Computed values

[MS2] PbMoSe4 (P3m1, trigonal) (remark: doubtful: it includes the strain energy of another functional's geometry): heat of formation = -0.04 eV atom⁻¹
[DFT-PBE] ScBi2AlO6 (R3, rhombohedral), (0001) in-plane biaxial strain of +3%, no out-of-plane cell relaxation: calculated band gap = 2.91 eV
[DFT-r2SCAN] ordered MgS0.875Se0.125 (P3m1, trigonal): directionally averaged hole effective mass (harmonic mean) = 0.761 m₀
[DFT-r2SCAN] HfNiGe (F-43m, cubic): mean atomic volume = 16.4 Å^3/atom
[DFT-PBE] ordered W0.5Mo0.5Se2, 2D form, lattice parameters set to WMoS4 values: electron effective mass = 0.61 m₀
[DFT-PBE] ordered Si0.5Ge0.5 (Pmma, orthorhombic), +1% biaxial strain parallel to (001): calculated band gap = 0.29 eV [experiment: Si0.5Ge0.5 (alloy, amorphous): optical gap 1.45 eV (film, hydrogenated a-Si,Ge:H, about 50 at.% Ge, glow discharge, Tauc plot)]
[DFT-PBEsol] CaMgMn2Bi4 (Pmm2, orthorhombic), external pressure of 6 GPa: longest Mg–neighbour distance in the first coordination sphere = 3.301 Å, relative volume variation = -10.54 %
[RPBE] Cd3InPAs2 (P-6m2, hexagonal): DOS near EF (about ±0.2 eV) = 0.546 states/eV per atom
[DFT-PBE] ordered Mg0.5Cd0.5Se (R3m, rhombohedral), +0.5% biaxial strain parallel to (10-10) (remark: doubtful): ⟨ε∞⟩ = 5.930, zero-frequency electronic refractive index (directional average) = 2.435
[PET-OMAD-S (machine-learned potential)] Li3Al2Bi2 (C2/m, monoclinic): mean atomic volume = 22.7 Å^3/atom
[MACE-MPA-0 (machine-learned potential)] FeNiB (Fmmm, orthorhombic), +3% strain along the [001] axis, no transverse cell relaxation: E(ε) − E(0) = 8.829 meV/atom, applied uniaxial stress (σ > 0 for tension) = 9.796 GPa
[DFT-r2SCAN] BaSrHf2O6 (P4/mmm, tetragonal): calculated band gap = 4.24 eV
[WC] SrAgSi3 (I4mm, tetragonal): DOS near EF (about ±0.2 eV) = 0.234 states/eV per atom
[DFT-PBEsol] Ba3ZrTi2O9 (Cmm2, orthorhombic), external pressure of 2.5 GPa: longest Ba–neighbour distance in the first coordination sphere = 2.955 Å, relative volume variation = -1.679 %
[DFT (LDA)] cristobalite-like germanium diselenide (I-42d, tetragonal), -2.4% uniaxial strain parallel to [100]: directionally averaged hole effective mass (harmonic mean) = 0.352 m₀
[DFT-PBEsol] CsFe2SiAs (I4mm, tetragonal), spin-unpolarized: mean atomic volume = 21.8 Å^3/atom
[DFT-PBEsol] ordered Ge1.5Si1.5N4 (P-6, hexagonal), +1.5% biaxial strain parallel to (0001) (remark: doubtful): directionally averaged hole effective mass (harmonic mean) = 2.542 m₀
[DFT-r2SCAN] ordered Si2.5Ge0.5N4 (Cc, monoclinic): electron effective mass = 0.48 m₀
[HSE06@PBE] Bi2BrICl4, 2D form: calculated band gap = 3.88 eV
[DFT-r2SCAN] La2LuAlO6 (C2/m), -2.4% uniaxial strain along [010]: longest O–neighbour distance in the first coordination sphere = 2.392 Å, mean ε_trans = 0.685 %
[GW (G₀W₀@PBE)] ZrPtS4 (P2/m, monoclinic): calculated minimum direct band gap = 1.339 eV
[DFT-PBEsol] ordered W0.5Mo0.5S2, 2D form: CBM depth below vacuum = 5.66 eV
[DFT-PBEsol] W2Ta3 (Fmmm, orthorhombic): mean atomic volume = 16.8 Å^3/atom
[MEAM (force field)] CoPd (Pmmn, orthorhombic), +0.75% biaxial strain parallel to (010) (remark: doubtful: it relaxed to a cell whose proportions differ from the given one's by over 8%): E(ε) − E(0) = 2.282 meV/atom, mean in-plane stress σ∥ (positive = tensile) = 3.695 GPa
[PW91] Y3ScO6 (Cmc21, orthorhombic) (remark: doubtful: it includes the strain energy of another functional's geometry): relative energy vs. the P3m1 polymorph = -45.12 meV/atom
[DFT-HSE06] ScAlP2 (P3m1, trigonal): calculated band gap = 2.51 eV
[LDA (VWN)] Na2LaYO4 (C2/m, monoclinic), -2% uniaxial strain parallel to [100]: calculated band gap = 3.89 eV
[DFT-r2SCAN] CrNiTe2 (P-3m1, trigonal) (remark: doubtful): DOS near EF (about ±0.2 eV) = 0.446 states/eV per atom, mean Fermi velocity ⟨vF⟩ = 4.255 10⁵ m/s, DOS spin polarization near EF = 42.36 %, largest local spin magnetic moment μ_spin = 3.264 Bohr magnetons
[PBE+D4] Ga2AlAs3 (Imm2, orthorhombic), +3% uniaxial strain parallel to [010]: E(ε) − E(0) = 6.600 meV/atom, applied uniaxial stress (σ > 0 for tension) = 3.052 GPa
[PBE+U] KNiSnO4 (Pnma, orthorhombic): largest local spin magnetic moment μ_spin = 2.050 Bohr magnetons
[rigid-ion Morse (force field)] cuprite cuprous oxide (remark: without LO-TO splitting): highest Γ-point phonon frequency = 706 cm^-1 [experiment: highest zone-centre phonon 605 cm⁻¹ (cuprite, single crystal, infrared reflectance with Kramers-Kronig transformation)]
[RPBE] ZrTaTi6Si8 (Pmm2, orthorhombic): DOS near EF (about ±0.4 eV) = 0.605 states/eV per atom